Simulation summary

r2SCAN0 gives perovskite terbium scandate a heat of formation of -3.93 eV per atom. r2SCAN0 gives hexagonal perovskite Ba5Ta4O15 (at the r2SCAN geometry) a computed minimum direct band gap of 5.61 eV. rev-vdW-DF2 gives AsSeI (P21/c) a lattice parameter a of 8.816 Å, a b-axis length of 3.934 Å, a lattice constant c of 13.190 Å and a beta of 130.14 °. r2SCAN+D4 predicts that strontium magnesium fluoride (P2_1) has a heat of formation of -4.05 eV per atom. revPBE+D3 predicts that lanthanum magnesium titanate (P2_1/c) (remark: of the electrons alone, at long wavelengths) has an optical index n of 2.28 and a double refraction of 0.0342. HSE06+D3 predicts that sodium ditungstate (Cmce) (remark: D3 may have made this false) has a computed energy gap of 5.56 eV. Measurements on AuSn (P63/mmc) find a formation enthalpy of -30.51 kJ/mol (273 K, liquid-metal solution calorimetry). r2SCAN+D3 gives delta-AuSn (P63/mmc) a heat of formation of -0.13 eV per atom. In experiments on BaSnO3 (Pm-3m), the longitudinal speed of sound is 6373 m/s (cubic, ceramic, about 95% dense, ultrasonic pulse-echo), the transverse speed of sound is 3333 m/s, or 3.333 km/s (cubic, single crystal, 298 K) and the Debye temperature is 522 K (cubic, ceramic, from elastic constants). vdW-DF-cx gives cubic barium stannate (Pm-3m) a longitudinal wave velocity vl of 6.26 km s⁻¹, a transverse sound speed cT of 3.70 km s⁻¹ and a Debye characteristic temperature of 505 K.